| Formula | Space group | System | Method | Remark | Result | observed |
|---|---|---|---|---|---|---|
| Hg2AgF3 | P-3m1 | - | SevenNet-0 (machine-learned potential) | - | volume 16.0 Å3/atom | - |
| AlN | P-6m2 | - | vdW-DF-C09 | - | calculated direct band gap 1.445 eV | AlN (F-43m): smallest direct gap 5.93 eV (film, spectroscopic ellipsometry) |
| PdCdLi$_2$ | #225 | cell parameters taken from Li$_2$CdPb | PBE | - | density of states N(E) averaged over approximately E$_F$ ± 0.2 eV 0.334 states/eV per atom; mean magnitude of the group velocity on the Fermi surface 8.490 10⁵ m/s | - |
| Cu2InAlO4 | P2/m | - | revPBE | - | calculated direct band gap 1.225 eV | - |
| Hf$_2$SiN$_4$ | #227 | biaxially strained by +2% in the (111) plane | PBEsol | - | E$_{strain}$ 12.96 meV per atom; mean biaxial stress (tension positive) 9.065 GPa | - |
| Ca3V2O8 | C2/m | - | PBE+U | - | calculated E$_g$ sampled on the k-grid (possibly larger than the full-zone gap, set to 0 when less than 0.1 eV) 3.45 eV | - |
| marcasite-type RuAs$_2$ | #58 | - | PET-MAD-S 1.6+D3(BJ) (machine-learned potential) | - | isotropic shear modulus μ (Hill approximation) 118.3 GPa; VRH Young's modulus 279.9 GPa; polycrystalline Poisson's ratio ν (Hill average) 0.183; longitudinal sound velocity v$_l$ (polycrystalline) 6.047 km/s; shear sound speed (polycrystalline) 3.765 km/s; θ$_D$^el 483.8 K | - |
| WSTe | #6 | -2% strain applied along the [010] axis | PBE+D3(BJ) | - | density of states N(E) averaged over approximately E$_F$ ± 0.4 eV 0.317 states/eV per atom; E$_{strain}$ 3.884 meV per atom; uniaxial tensile stress (negative in compression) -2.796 GPa | - |
| tetragonal HgCu$_2$I$_4$ | - | biaxially strained by -1.2% in the (100) plane | LDA | - | conduction-band effective mass 0.16 m_e | - |
| CrWO$_6$ | - | 2D sheet, biaxially strained in plane by +2% | PBE | - | E$_{strain}$ 3.344 meV per atom; mean normal membrane stress (tension positive) 1.806 N/m | - |
| NbP | I41md | +1.5% biaxial strain in the (100) plane | PET-MAD-S 1.6 (machine-learned potential) | - | frequency of the lowest Γ-point optical mode (negative values denote imaginary frequencies) 169.6 1/cm | - |
| Ba$_3$SSe$_2$ | #187 | - | PET-OMat-S+D3(BJ) (machine-learned potential) | - | frequency of the lowest Γ-point optical mode (negative values denote imaginary frequencies) 30.98 1/cm | - |
| SnGeRhVTe6 | - | sheet | PBE | - | heat of formation -0.19 eV atom⁻¹ | - |
| ordered Sn$_{0.5}$Ge$_{0.5}$Se$_2$ | #82 | - | PBE | - | volume 32.0 Å3/atom | - |
| Al$_2$B$_2$As$_3$P | #187 | - | PET-MAD-S 1.6 (machine-learned potential) | doubtful: it includes the strain energy of another functional's geometry | heat of formation 0.41 eV atom⁻¹ | - |
| ordered PbS$_{0.6}$Te$_{0.4}$ | #119 | - | PBE | - | mass density 5.607 g cm⁻³; ⟨d$_{NN}$⟩ 2.964 Å; unit-cell parameter a 4.924 Å; cell parameter along the c axis 33.90 Å; Pb-site bond length averaged over the 4 nearest neighbours 2.995 Å | - |
| In2GaAlO6 | P-6m2 | -1.5% biaxial strain in the (0001) plane | PBE | doubtful | directionally averaged hole effective mass (harmonic mean) 2.173 m_e | - |
| WC-type NbN | - | -2.4% equibiaxial strain in (10$\bar{1}$0), other strain components zero | PET-OMat-S (machine-learned potential) | - | frequency of the lowest Γ-point optical mode (negative values denote imaginary frequencies) 560.2 1/cm | - |
| BeAl | P-6m2 | - | MACE-MPA-0 (machine-learned potential) | - | volume 12.3 Å3/atom | - |
| Ag$_2$FBr | #166 | - | PET-MAD-S 1.6 (machine-learned potential) | - | volume 18.8 Å3/atom | - |
| cristobalite-type BAsO$_4$ | #82 | - | PBE | - | volume 12.0 Å3/atom | volume 11.26 Å³/atom (diffraction) |
| V$_6$CN$_2$ | #149 | - | SevenNet-0 (machine-learned potential) | - | heat of formation -0.85 eV atom⁻¹ | - |
| SnTiBa$_2$O$_6$ | #123 | biaxially strained by +1.6% in the (100) plane | PET-OMat-S (machine-learned potential) | - | E$_{strain}$ 6.039 meV per atom; mean biaxial stress (tension positive) 4.228 GPa | - |
| ordered WS$_{0.5}$Se$_{1.5}$ | #156 | - | optB86b-vdW | - | calculated bandgap energy 0.91 eV | - |
| β-Ga2O3 | C2/m | +3% biaxial strain in the (100) plane | PBEsol | - | E$_{strain}$ 12.96 meV per atom; mean biaxial stress (tension positive) 6.597 GPa | - |
| Ni$_2$Pd | #71 | - | PBEsol | - | magnetic moment 0.57 Bohr magnetons per atom | - |
| TaZrPb$_2$O$_6$ | #225 | - | PBEsol | - | mass density 9.459 g cm⁻³; ⟨d$_{NN}$⟩ 2.189 Å; unit-cell parameter a 8.191 Å; Zr-site bond length averaged over the 6 nearest neighbours 2.095 Å | - |
| VTiHfN$_3$ | #156 | - | LDA | - | density of states N(E) averaged over approximately E$_F$ ± 0.2 eV 0.466 states/eV per atom | - |
| CrVY$_2$O$_6$ | #123 | - | PBE | - | volume 11.2 Å3/atom | - |
| Fe$_4$RbBaAs$_4$ | #65 | collinear AFM, moments changing sign from one (001) plane to the next | PBE | - | DOS at the Fermi level 0.544 states/eV per atom; max. atomic spin moment m$_s$ 1.520 μ_B; energy relative to the ferromagnetically initialized state -53.35 meV per Fe atom | - |
| calcite-type FeBO3 | R-3c | no spin | r2SCAN | - | calculated bandgap energy 0.00 eV | - |
| ordered Sn$_{0.2}$Si$_{0.8}$C | #160 | +3% equibiaxial strain in (0001), other strain components zero | GFN1-xTB (tight binding) | - | directionally averaged hole effective mass (harmonic mean) 1.308 m_e; E$_{strain}$ 31.88 meV per atom; mean biaxial stress (tension positive) 13.63 GPa | - |